Calculated properties

intermetallic MgSc$_{2}$Zn (110) surface [Fm$\bar{3}$m], d$_{slab}$ = 7.3 Å; BEEF-vdW; surface energy 1.15 J/m^2
AuCu4 [I4/mmm], (110) surface, 5.8 Å film; OFR2; work function Φ 4.82 eV
intermetallic Ta$_{2}$AgAl$_{3}$ [P6$_{3}$/mmc], neutral aluminum antisite on the silver site, relative to the pure elements, supercell of 36 atoms; r2SCAN meta-GGA; E$_{f}$ -0.20 eV
potassium thallium selenide (KTlSe$_{3}$) [Cmc2$_{1}$]; HSE06 hybrid DFT; theoretical maximum bandgap in the neighbourhood of the Fermi energy 1.077 eV; theoretical HOMO-LUMO energy gap ΔE$_{HL}$ 1.077 eV
magnesium zinc oxide (MgZn$_{3}$O$_{4}$) [Cc], copper at the zinc position (site 3 of 3), sublattice concentration 1/12; HSE06 hybrid DFT (remark: doubtful: it includes the strain energy of another functional's geometry); energy of substitution 2.36 eV
CoPd2Al3 [P4/mmm], Fe substituting for Co, 1 in 4; HSE06 hybrid DFT (remark: doubtful: the cell isn't fully relaxed); DOS within ~0.4 eV of E$_{F}$ 0.229 states/eV per atom; spin polarization P close to the Fermi level -8.05 %; total magnetization of the cell 6.585 μB; largest single-site spin moment (m$_{max}$) 2.011 μB
HfTa5Mn6 [Cmmm], (010) surface, 19.4 Å film; optPBE-vdW (remark: doubtful: it includes the strain energy of another functional's geometry); surface energy 2.99 J/m^2
MoIn$_{2}$SbO$_{8}$ [Cmmm], neutral oxygen monovacancy (next to 2 In and 1 Sb), 24-atom supercell; PBEsol+DMFT (remark: not the ground state); largest screened d-shell local moment in the paramagnetic phase 0.811 μB; largest instantaneous d-shell moment m$_{inst}$ 1.637 μB
intermetallic La$_{2}$Rh$_{4}$AgSn$_{3}$ [C222], antimony at the tin position (8-fold site), sublattice concentration 1/9; HSE06 hybrid DFT; energy of substitution -0.35 eV
Ba$_{3}$Sc$_{2}$Cu$_{2}$O$_{5}$S$_{2}$ [I4/mmm]; B1WC; theoretical maximum bandgap in the neighbourhood of the Fermi energy 2.924 eV; theoretical HOMO-LUMO energy gap ΔE$_{HL}$ 2.924 eV; vs experiment: band gap 3.27 eV (powder, diffuse reflectance)
intermetallic CrPd$_{9}$Ag$_{2}$ [P4/mmm], copper at the palladium position (site 1 of 4), sublattice concentration 1/18; GAM (remark: not the ground state); DOS within ~0.4 eV of E$_{F}$ 1.030 states/eV per atom; spin polarization P close to the Fermi level 25.18 %; total magnetization of the cell 6.637 μB; largest single-site spin moment (m$_{max}$) 3.178 μB
intermetallic Mg$_{4}$YPt$_{5}$ [P4/mmm]; DFT (PBEsol); heat of formation -0.85 eV/atom
intermetallic Au$_{4}$Ag$_{5}$InSn$_{2}$ [P3m1]; r2SCAN+SOC; DOS within ~0.4 eV of E$_{F}$ 0.299 states/eV per atom
rock-salt ScP, neutral phosphorus monovacancy, phosphorus-rich, 32 atoms/cell; PET-OMat-S (machine-learned potential); E$_{f}$ 2.67 eV
intermetallic CoCuSnBi [P3m1]; r2SCAN meta-GGA; DOS within ~0.4 eV of E$_{F}$ 0.596 states/eV per atom
Cd$_{4}$SSe$_{2}$Te [R3m], neutral sulfur antisite on the selenium site (site 1 of 2), 32-atom supercell; HSE06 hybrid DFT; theoretical maximum bandgap in the neighbourhood of the Fermi energy 0.806 eV; theoretical HOMO-LUMO energy gap ΔE$_{HL}$ 0.806 eV